First-principles data

crystal, symmetry, case, expt., method, remark, result
ZrO2 (zirconium dioxide), Pca21, "(100) facet, t_film = 10.6 Å", ZrO2 (phase not stated): electron affinity 2.07 eV, HSE06@PBE, -, conduction band minimum below the vacuum level 2.69 eV
low quartz (silicon dioxide), -, "Ga_Si defect, sublattice concentration 1/9", -, PBE, -, total spin moment ms of the cell 1 Bohr magnetons; maximum local spin moment 0.136 Bohr magnetons
ordered Hf0.25Ti0.75N, R-3m, "W_Hf defect, sublattice concentration 1/4", -, PBEsol, -, lattice constant a 3.020 angstrom; cell parameter along the c axis 29.60 angstrom; average bond length at the dopant site (6 nearest neighbors) 2.195 angstrom; relative change in volume per atom -1.005 %
WVS4 (tungsten vanadium sulfide), C2/m, "isolated sheet, 2 layers thick", -, PBE+D3(BJ), -, mean NN distance 2.362 angstrom; height difference Δz between the highest and lowest atoms 8.986 angstrom; average interlayer distance d 5.918 angstrom
TaNb3CN3, P4mm, "W substituting for Ta, 1 in 4", -, LDA, -, lattice constant a 3.070 angstrom; cell parameter along the c axis 8.868 angstrom; average bond length at the dopant site (6 nearest neighbors) 2.177 angstrom; relative change in volume per atom -0.330 %
orthorhombic GeS, Pnma, "sheet, 2 layers", GeS (Pnma): electron affinity 4.11 eV (photoemission ionisation energy minus band gap), vdW-DF, -, conduction band minimum below the vacuum level 3.46 eV
ordered Ga0.2Al0.8As, Imm2, "V_As[0] defect (next to 3 Al and 1 Ga), relative to the pure elements, supercell of 30 atoms", -, PET-OMat-S (machine-learned potential), -, defect formation enthalpy ΔHf 3.53 eV
CaGaGeH, P3m1, "(11-20) facet, t_film = 8.3 Å", -, optB86b-vdW, -, E_vac − E_VBM 4.30 eV
InGaSe2, P-3m1, "sheet, 3 layers", -, MACE-MPA-0+D3(BJ) (machine-learned potential), -, cleaving energy 0.31 J m⁻²
Ti2CoPtSi2 (titanium cobalt platinum silicide), P21/m, "(010) facet, t_film = 7.4 Å", -, PBEsol, -, average DOS within approximately ±0.2 eV of the Fermi level 0.944 states/eV per atom
Al2NP, P3m1, "(11-20) facet, t_film = 5.2 Å", -, PBEsol, -, E_vac − E_VBM 5.39 eV
ordered W0.5Mo0.5Se0.5Te1.5, P3m1, "Mo_Te[0] defect (site 2 of 3), 24-atom simulation cell", -, PBE, -, calculated energy separation between the highest filled and lowest empty states 0.000 eV
ordered Hf0.5Zr0.5MoS4, Pm, -, -, GFN1-xTB (tight binding), doubtful: it relaxed to a cell whose proportions differ from the given one's by over 8%, GH 19.72 GPa; isotropic Young's modulus in the Voigt–Reuss–Hill (VRH) scheme 52.38 GPa; maximum phonon frequency at Γ (simulation cell) 364.2 1/cm; Poisson's ratio from the Hill-averaged bulk and shear moduli 0.328
RhCoAs (rhodium cobalt arsenide), Pnma, "(010) facet, t_film = 5.7 Å", -, SevenNet-0 (machine-learned potential), -, specific surface energy 1.44 J m⁻²
trigonal tellurium, P3121, "(0001) facet, t_film = 6.0 Å", Te (P3121): ionisation energy 4.9 eV (sum of gap and electron affinity), LDA, -, E_vac − E_VBM 5.54 eV
In2GaSe3 (indium gallium selenide), -, isolated sheet, -, PBE0@PBE, doubtful, E_vac − E_VBM 6.66 eV
Bi2Sb4TeSe8, -, isolated sheet, -, PBEsol, -, calculated bandgap energy 0.54 eV
ordered GaSb0.5P0.5, P-4m2, -, -, PBE+D3, -, mixing energy relative to GaSb and GaP in the F-43m structure 75.37 meV/atom
YSc, P-6m2, -, -, PBE, doubtful: it includes the strain energy of another functional's geometry, heat of formation 0.06 eV/atom
γ-zinc dichloride, -, "isolated sheet, 1-layer", -, HSE06@PBE, -, E_vac − E_VBM 8.83 eV
C54 titanium disilicide, Fddd, "Al_Si defect, +1% biaxial strain in the (001) plane, 1/24 doping", -, MACE-MPA-0 (machine-learned potential), -, substitutional energy 0.43 eV
ordered Hf0.5Ti0.5Te2, P-3m1, "V_Te[0] defect (next to 3 Hf), 24-atom simulation cell", -, PBE+D3(BJ), -, mean outward NN displacement Δr around the defect -0.044 angstrom; largest atomic shift in the host crystal 0.084 angstrom
Co2TiSnO6, R3, -, -, LDA, -, total magnetic moment per atom 0.60 Bohr magnetons per atom
CdO, Fm-3m, "(110) surface, 5.0 Å film", -, PBEsol, -, work function 4.91 eV
ZnAlCrS4 (zinc aluminum chromium sulfide), Imma, -, -, PBE, -, heat of formation -0.91 eV/atom
γ-HAlO2, Cmc21, -, "a = 2.876, b = 12.24, c = 3.709 Å (diffraction, on the paper's own axes); HAlO2 (phase not stated): density 3.01 g/cm³", PBE+D3(BJ), -, lattice constant a 2.873 angstrom; lattice constant b 11.91 angstrom; cell parameter along the c axis 3.719 angstrom; density 3.130 g/cm³; mean NN distance 1.446 angstrom; average interlayer distance d 5.957 angstrom
SnGe3Si8, P3m1, "V_Si[0] defect (site 3 of 8), 36-atom simulation cell", -, PBEsol, -, mean outward NN displacement Δr around the defect -0.479 angstrom; largest atomic shift in the host crystal 1.945 angstrom
ordered SnS1.5Te0.5, R-3m, -, -, MACE-MPA-0+D3(BJ) (machine-learned potential), -, heat of formation -0.42 eV/atom
MoGeSi, I4mm, "(100) facet, t_film = 6.5 Å", -, PBE, -, work function 4.74 eV
NiPtAl14, Cmmm, -, -, PBEsol, -, density 4.306 g/cm³; mean NN distance 2.717 angstrom; lattice constant a 5.607 angstrom; lattice constant b 15.54 angstrom; cell parameter along the c axis 5.588 angstrom; average distance between Ni and its 12 nearest neighbours 2.721 angstrom
PdIrGe (palladium iridium germanide), Pm, -, -, PBEsol, -, density 13.87 g/cm³; mean NN distance 2.460 angstrom; lattice constant a 6.378 angstrom; lattice constant b 3.743 angstrom; cell parameter along the c axis 6.380 angstrom; β angle of the conventional unit cell 118.9 deg
beta-GaSe, P63/mmc, "sheet, 1 layer", -, r2SCAN+D3(BJ), -, heat of formation -0.64 eV/atom